## rhombohedral TbTeF (space group R3m, rhombohedral)
r2SCAN results
volume: 24.4 Å³/atom

## cubic MgAgP (space group F-43m, cubic)
r2SCAN results
volume: 18.7 Å³/atom

## Y3N2F2 (space group R-3m)
r²SCAN+D4 results
volume: 14.1 Å³/atom

## Pd2Cu11Zn7 (space group P4/mmm)
r2SCAN results
volume: 12.5 Å³/atom

## orthorhombic La2Rh3Ga9 (space group Cmcm, orthorhombic)
r2SCAN results
volume: 17.4 Å³/atom

## SiC2 (space group Pbam)
r²SCAN+rVV10 results
volume: 9.7 Å³/atom

## cubic Bi2Si2O7 (space group Fd-3m, cubic)
HSE06 results
volume: 10.8 Å³/atom

## hexagonal V3GeC2 (space group P63/mmc, hexagonal)
r2SCAN results
volume: 10.8 Å³/atom

## rhombohedral CaCoTi2O6 (space group R3, rhombohedral)
r²SCAN+U results
volume: 11.2 Å³/atom

## trigonal GeSiC2 (space group P3m1, trigonal)
r2SCAN results
volume: 11.1 Å³/atom

## orthorhombic HfSnO4 (space group Cmmm, orthorhombic)
PBEsol results
volume: 12.4 Å³/atom

## monoclinic CaAl2O4 (monocalcium aluminate) (space group P21/m, monoclinic)
r2SCAN results
volume: 10.3 Å³/atom
experimental value: CaAl2O4 (P21/c): volume = 12.73 Å³/atom (diffraction)